First-principles data

- tetragonal AlCa₂Sr (P4mm, No. 99): r2SCAN+rVV10 E_f -0.09 eV atom⁻¹
- tetragonal At₄Au₂Zn (I-42m, No. 121): PET-MAD-S 1.6 (machine-learned potential) E_f -0.24 eV atom⁻¹
- MgHg3STe3 (Pm): HSE06 hybrid DFT E_f -0.45 eV atom⁻¹
- monoclinic Cu₂GeHgS₃Te (Cm, No. 8): PET-MAD-S 1.6 (machine-learned potential) E_f -0.31 eV atom⁻¹
- Hf4Zr2VSb2 (Amm2): HSE06 hybrid DFT E_f -0.42 eV atom⁻¹
- V8Mo (I4/mmm): HSE06 hybrid DFT (remark: doubtful: it includes the strain energy of another functional's geometry) E_f -0.04 eV atom⁻¹
- monoclinic GaHf₄Si₃Ta₄ (P2, No. 3): r2SCAN+SOC (remark: doubtful: it includes the strain energy of another functional's geometry) E_f -0.62 eV atom⁻¹
- trigonal BaCaIrZn₆ (P3m1, No. 156): HSE06 hybrid DFT E_f -0.19 eV atom⁻¹
- CrAlSe3 (Cmc21), sheet, 1 layer: SevenNet-l3i5 (machine-learned potential) (remark: doubtful: it includes the strain energy of another functional's geometry) E_f -0.71 eV atom⁻¹
- tetragonal AlPd₂SbTi₂ (I-42d, No. 122): DFT-LDA (remark: doubtful: it includes the strain energy of another functional's geometry) E_f -0.59 eV atom⁻¹
- CoNi2Al2 (R-3m): r2SCAN meta-GGA E_f -0.21 eV atom⁻¹
- minium (O₄Pb₃): DFT (PBEsol) E_f -1.10 eV atom⁻¹ [lab value: formation enthalpy = -718.6 kJ/mol (298 K, Kubaschewski thermochemical tables)]
- monoclinic Mo₇V₅ (C2/m, No. 12): r2SCAN meta-GGA E_f -0.12 eV atom⁻¹
- monoclinic Co₃Ge₄IrTi₄ (Pm, No. 6): HSE06 hybrid DFT E_f -0.55 eV atom⁻¹
- orthorhombic PS₄Sb (C222₁, No. 20): SevenNet-l3i5+D3(BJ) (machine-learned potential) E_f -0.29 eV atom⁻¹
- monoclinic NTaV₂ (C2/m, No. 12): TM (remark: doubtful: it includes the strain energy of another functional's geometry) E_f -0.78 eV atom⁻¹
- orthorhombic Au₂Bi₃InPd₁₀ (Pmmm, No. 47): r2SCAN meta-GGA E_f -0.23 eV atom⁻¹
- orthorhombic ordered In₀.₅Ga₀.₅N (Pmc2₁, No. 26): HSE06 hybrid DFT E_f -0.21 eV atom⁻¹
- orthorhombic Cu₂SnTe₃ (Imm2, No. 44): HSE06 hybrid DFT (remark: doubtful: it includes the strain energy of another functional's geometry) E_f -0.25 eV atom⁻¹ [lab value: Cu2SnTe3 (phase not stated): formation enthalpy = -118.7 kJ/mol (298 K, EMF)]
- At2Br (C2), sheet, 1 layer: rVV10 E_f -0.22 eV atom⁻¹
- MgZnPb4Sn2Se4S4 (Pm): DFT (PBEsol) E_f -0.58 eV atom⁻¹
- tetragonal MgSc₄Zr (P4/mmm, No. 123): WC (remark: doubtful: it includes the strain energy of another functional's geometry) E_f 0.02 eV atom⁻¹
- monoclinic HfMgN₅Zr₃ (Cm, No. 8): r2SCAN meta-GGA (remark: doubtful) E_f -1.90 eV atom⁻¹
- orthorhombic BiCu₃S₄ (Pmn2₁, No. 31): HSE06 hybrid DFT (remark: doubtful: it includes the strain energy of another functional's geometry) E_f -0.20 eV atom⁻¹
- KNa2YBr5Cl (P1): DFT (PBEsol) E_f -1.92 eV atom⁻¹
- Pt2NiPdS8 (P-1): DFT-LDA (remark: doubtful: it includes the strain energy of another functional's geometry) E_f -0.46 eV atom⁻¹
- tetragonal BiLi₄Sb₃Sr₄ (I4mm, No. 107): HSE06 hybrid DFT E_f -1.05 eV atom⁻¹
- rhombohedral Au₂Co₃Ta₂ (R-3m, No. 166): BEEF-vdW E_f -0.06 eV atom⁻¹
- monoclinic Cu₂P₈SiSn₃Zn₂ (C2, No. 5): PET-MAD-S 1.6 (machine-learned potential) E_f -0.17 eV atom⁻¹
- orthorhombic GeLaPd₃ (Imma, No. 74): SOGGA E_f -0.70 eV atom⁻¹
- Ag2ZrCl6 (R-3): DFT (PBEsol) E_f -1.22 eV atom⁻¹
- SrZn2InGa (I4mm): DFT (PBEsol) E_f -0.32 eV atom⁻¹